Computed values

formula, space group, case, theory, remark, result, measured
bismuth oxyselenide (Bi2O2Se), I4/mmm, "As(Se) defect, 1 of 5 replaced", GGA-PBE, -, maximum local spin moment 0.229 μB, -
CoCu, C2/m, "(100) surface, 8.2 Å film", GGA-PBE, -, net magnetization 0.86 μB per atom, -
InAl4P3As2, Cm, -, HSE, -, theoretical largest gap near EF 1.886 eV; theoretical HOMO-LUMO gap 1.886 eV, -
thortveitite-type cadmium pyrovanadate, -, -, PET-OMat-S (machine-learned potential), -, atomic volume 14.9 Å³/atom, "Cd2V2O7 (P-1): volume 12.79 Å³/atom (296 K, diffraction)"
ZrTiN2, R-3m, "(11-20) surface, 4.6 Å film", LDA, -, average nearest-neighbour interatomic distance 2.088 Å; slab thickness d between the centres of the outermost atoms 2.997 Å; shortest interatomic distance 2.009 Å, -
cadmium zinc selenide Cd2ZnSe3, I-4m2, "(100) surface, d_slab = 6.4 Å", HSE06@PBE, -, E_vac − E_CBM 3.92 eV, -
CaH2O2, P-3m1, "2D slab, 2L", LDA, -, theoretical Eg^dir 4.249 eV, -
MoTaS3Se, P3m1, "Va(Mo)⁰ defect, 24-atom supercell", LDA, doubtful, density of states N(E) averaged over approximately EF ± 0.4 eV 0.698 states/eV per atom, -
Ti4Pb2CaBaO12, Amm2, -, PBE+U, doubtful, directionally averaged hole effective mass (harmonic mean) 1.456 m0, -
lanthanum lutetium telluride LaLu3Te12, -, 2D slab, SevenNet-0 (machine-learned potential), -, heat of formation -0.93 eV/atom, -
Sb2STe2, -, sheet, GGA-PBEsol, -, theoretical band gap Eg 0.83 eV, -
indium gallium phosphide In2GaP3, P3m1, "(11-20) surface, d_slab = 8.1 Å", GGA-PBEsol, -, average nearest-neighbour interatomic distance 2.427 Å; slab thickness d between the centres of the outermost atoms 6.795 Å; shortest interatomic distance 2.320 Å, -
AlBAs2(11-20) surface, R3m, d_slab = 5.5 Å, GGA-PBE, -, surface energy 0.51 J/m^2, -
SnSiO4, -, "(100) film, about 9 Å thick (on the ordered crystal's own axes)", HSE06@PBE, -, E_vac − E_CBM 5.19 eV, -
W3Re, Immm, "(010) surface, 8.9 Å film", LDA, -, density of states N(E) averaged over approximately EF ± 0.2 eV 0.988 states/eV per atom, -
W7Ta, P-4m2, -, LDA, -, atomic volume 15.9 Å³/atom, -